Computed values

| Crystal | Space group | Case | expt. | Functional | Remark | Computed band gap [eV] |
|---|---|---|---|---|---|---|
| KLi2As | R-3m | (11-20) surface, 11.0 Å film | - | HISS | - | 1.2 |
| Pt4AuCu (1 0 1) surface | #123 | 10.7 Å slab | - | vdW-DF3-opt1 | - | 0.0 |
| SrS3 | P-421m | (100) surface, 6.7 Å film | - | hybrid DFT (HSE06) | - | 2.5 |
| ScCu2Si (0 0 1) surface | #63 | 6.3 Å slab | - | HISS | - | 0.0 |
| ordered Mg0.4Zn0.6S0.2Te0.8 (11-20) surface | #160 | 4.3 Å slab | - | hybrid DFT (HSE06) | - | 3.4 |
| disodium cyanamide | #12 | - | - | HISS | - | 4.9 |
| Ta2Fe3Co | - | (10-10) thin film, roughly 12 angstroms thick, using the ordered phase's crystallographic axes, outermost iron atoms replaced by manganese | - | hybrid DFT (HSE06) | - | 0.0 |
| ordered RuGe0.5Si0.5 (0 0 1) surface | #4 | 9.5 Å slab | bulk RuGe0.5Si0.5 (alloy, P213): band gap = 0.2 eV (electrical transport) | LAK | doubtful: so small a gap may close between the k-points | 0.0 |
| Rb3CrH6 (1 1 0) surface | #225 | 9.3 Å slab | - | hybrid DFT (HSE06) | - | 3.3 |
| Ga2NP (0 1 0) surface | #8 | 3.5 Å slab | - | DFT (PBEsol) | - | 2.4 |
| CaCo2P2 | P4/nmm | (100) surface, 15.4 Å film | - | DFT-LDA | - | 0.0 |
| CaMn2NP | - | (100) thin film, roughly 7 angstroms thick, using the ordered phase's crystallographic axes, outermost manganese atoms replaced by iron | - | hybrid DFT (HSE06) | - | 0.0 |